{"formula": "BO4V", "sg": "P3121", "xc": "r2SCAN", "cell volume per atom [Å3/atom]": 11.8}
{"formula": "Mg3S4V", "sg": "P-6m2", "xc": "r2SCAN+rVV10", "cell volume per atom [Å3/atom]": 17.0}
{"formula": "CoGaMo", "sg": "F-43m", "xc": "r2SCAN", "cell volume per atom [Å3/atom]": 14.5}
{"formula": "Ag4Ba4K2Li2Po3Te9", "sg": "Pmm2", "xc": "PBEsol", "cell volume per atom [Å3/atom]": 30.4}
{"formula": "AlFe2V", "sg": "F-43m", "xc": "r2SCAN", "cell volume per atom [Å3/atom]": 12.8}
{"formula": "MnP-type palladium monogermanide", "xc": "r2SCAN", "cell volume per atom [Å3/atom]": 16.1, "measured": "volume = 15.75 Å³/atom (diffraction)"}
{"formula": "SrSn2Bi", "sg": "P4/mmm", "xc": "r2SCAN", "cell volume per atom [Å3/atom]": 30.0}
{"formula": "MgSi9C9", "sg": "P3m1", "xc": "PBEsol", "cell volume per atom [Å3/atom]": 10.6}
{"formula": "ZnGe2F6", "sg": "P-3", "xc": "r2SCAN", "cell volume per atom [Å3/atom]": 17.1}
{"formula": "Bi4F9Mg2NaO4", "sg": "I4/mmm", "xc": "HSE06", "cell volume per atom [Å3/atom]": 13.2}
{"formula": "Cu2O11Ta4", "sg": "C2221", "xc": "r2SCAN+U", "cell volume per atom [Å3/atom]": 12.3}
{"formula": "S2Tm3", "sg": "R-3m", "xc": "r2SCAN", "cell volume per atom [Å3/atom]": 22.6}
{"formula": "GeLi2N2O2Si", "sg": "Pmn21", "xc": "HSE06", "cell volume per atom [Å3/atom]": 10.2}
{"formula": "stannite copper cadmium tin sulphide", "sg": "I-42m", "xc": "r2SCAN+rVV10", "cell volume per atom [Å3/atom]": 20.9}
{"formula": "trimagnesium diantimonide", "sg": "P2/m", "xc": "r2SCAN", "cell volume per atom [Å3/atom]": 27.7, "measured": "Mg3Sb2 (P-3m1): volume = 26.18 Å³/atom (diffraction)"}
{"formula": "P2SrTh", "sg": "R-3m", "xc": "r2SCAN+rVV10", "cell volume per atom [Å3/atom]": 27.5}
{"formula": "Li13Cr3Mn2Si10HF10", "sg": "P4mm", "xc": "r2SCAN", "cell volume per atom [Å3/atom]": 9.9}
{"formula": "CZSiS", "sg": "Pc", "xc": "HSE06", "cell volume per atom [Å3/atom]": 18.4, "measured": "Cu2ZnSiS4 (Pmn21): volume = 18.26 Å³/atom (296 K, diffraction)"}
{"formula": "CdIn3P5Sn", "sg": "C2221", "xc": "r2SCAN+rVV10", "cell volume per atom [Å3/atom]": 25.4}
{"formula": "Ca2V2O7", "sg": "Pnma", "xc": "r2SCAN+U", "cell volume per atom [Å3/atom]": 14.6}
{"formula": "Fe5O8", "sg": "Cc", "xc": "r2SCAN+U", "cell volume per atom [Å3/atom]": 10.7}
{"formula": "La4O4S3", "sg": "Amm2", "xc": "r2SCAN", "cell volume per atom [Å3/atom]": 20.1}
{"formula": "AuCsP", "sg": "Cmce", "xc": "r2SCAN+rVV10", "cell volume per atom [Å3/atom]": 30.1}
{"formula": "InS4", "sg": "I-4", "xc": "HSE06", "cell volume per atom [Å3/atom]": 39.2}